Simulation summary

According to DFT-LDA, Ca2TeSe (P4/mmm) has a volume of 25.2 Å³ per atom. According to r2SCAN-L, Al1 O4 W1 (Cmmm) (-0.75% biaxial strain in the (001) plane) has a volume of 9.9 Å³ per atom. Experiment gives unstrained Al1 O4 W1 (C2/m) a volume of 9.78 Å³/atom (diffraction). According to r²SCAN, Cd1 Pb1 S4 Sn2 (P2/m) has a volume of 24.0 Å³ per atom. According to SevenNet-l3i5 (machine-learned potential), Hf1 Ni3 (Pmmn) has a volume of 13.0 Å³ per atom. At the PET-OMat-S (machine-learned potential) level, Ni7 Sn1 (P-6m2) shows a volume of 11.9 Å³ per atom. According to HSE06+D3(BJ), HfZrTi2S4Se4 (C2/m) (at 3 GPa) has a volume of 19.6 Å³ per atom. At the GGA-PBEsol level, Au4 Li2 Y1 (I4/mmm) shows a volume of 17.9 Å³ per atom. At the GGA-PBEsol level, Co1 Ir7 (Fm-3m) shows a volume of 13.6 Å³ per atom. According to r²SCAN, α-CW2 (P-3m1) has a volume of 12.5 Å³ per atom. According to GGA-PBEsol, Al5 As1 Ga3 Sb7 (R3m) has a volume of 28.2 Å³ per atom. At the r²SCAN level, Ga3 Ti2 Zn1 (Cmmm) (-1% uniaxial strain along [100]) shows a volume of 15.1 Å³ per atom. At the CHGNet 0.3.0 (machine-learned potential) level, Ag1 Cu3 Sr4 (Pmm2) (-1% uniaxial strain along [100]) shows a volume of 29.5 Å³ per atom.